First-principles data

crystal & symmetry & system & expt. & method & remark & result \\
\hline
monoclinic ZrReSn$_{2}$S$_{8}$ & #12 & - & - & PBEsol & without LO-TO splitting & highest phonon wavenumber at q = 0 (without LO–TO splitting) 356 cm-1 \\
rhombohedral AuCuBr$_{6}$ & #148 & - & - & PBEsol & - & formation enthalpy -0.24 eV per atom \\
trigonal Ta$_{2}$W$_{3}$CN$_{4}$ & #156 & - & - & MACE-MPA-0 (machine-learned potential) & - & formation enthalpy -0.49 eV per atom \\
CsIrSe2 & P63/mmc & - & - & PBEsol & - & Θ$_{D}$ (elastic) 235.8 K \\
monoclinic Rb$_{2}$Ga$_{2}$SeTe$_{3}$ & #5 & - & - & SevenNet-l3i5 (machine-learned potential) & - & B$_{0}$ 17 GPa \\
rutile GeO2 & P42/mnm & - & volume 9.21 Å³/atom (diffraction) & OFR2 & - & atomic volume 9.4 A^3/atom \\
monoclinic Cu$_{2}$GaAl & #12 & - & - & r²SCAN & - & lowest zone-center optical phonon frequency (negative if imaginary) 106.8 cm-1 \\
monoclinic LuYO$_{4}$ & #8 & - & - & SevenNet-0 (machine-learned potential) & doubtful: it relaxed to a cell whose proportions differ from the given one's by over 8% & formation enthalpy -2.97 eV per atom \\
CaPdAl6 & P4/mmm & - & - & PBEsol & - & density of states N(E) averaged over approximately E$_{F}$ ± 0.2 eV 0.297 states/eV per atom; G$_{VRH}$ 37.81 GPa; aggregate Young's modulus Y (VRH) 97.96 GPa; elastic tensor component C$_{11}$ 129.7 GPa; elastic tensor component C$_{12}$ 37.96 GPa; elastic tensor component C$_{13}$ 65.51 GPa \\
MgZn2Te3 & P3m1 & on the lattice of MgCd2Te3 & - & PBEsol & - & calculated band gap 0.83 eV \\
tetragonal Zr$_{5}$Ru$_{3}$ & #123 & -1.5% uniaxial strain along [110] & - & r²SCAN & - & atomic volume 18.5 A^3/atom \\
orthorhombic WMoRu$_{4}$Cu$_{2}$ & #38 & - & - & PET-OMAD-S (machine-learned potential) & - & formation enthalpy 0.09 eV per atom \\